First-principles data

1. Pd5CoSi2 (P21/m): DFT (r2SCAN) energy above the convex hull of competing phases 88 meV/atom, electronic density of states at the Fermi level N(EF) 0.29 per eV per atom
2. Ir6Rh2Cu3PS16 (I-42m): hybrid DFT (HSE06) V/N 17.2 Å3/atom
3. TiNiYS5 (Cm): r2SCAN+rVV10 ΔHf -1.38 eV/atom
4. AlCoMgGeO6 (R-3): DFT (r2SCAN) ΔHf -2.26 eV/atom
5. Ti2AlN3 (P63/mmc): DFT (r2SCAN) magnetic moment per atom 0.00 μB per atom
6. CrB2 (I41/amd): DFT (r2SCAN) G 197 GPa, E 473 GPa [lab value: CrB2 (P6/mmm): shear modulus 175 GPa (single crystal, 300 K, rectangular parallelepiped resonance), Young's modulus 540 GPa]
7. CrZnF4 (P-1): r2SCAN+U V/N 14.1 Å3/atom
8. Mo2BaO7 (Cmc21): DFT (r2SCAN) calculated density 5.05 g/cm^3, energy above the convex hull of competing phases 14 meV/atom, crystal binding energy relative to isolated atoms 5.79 eV/atom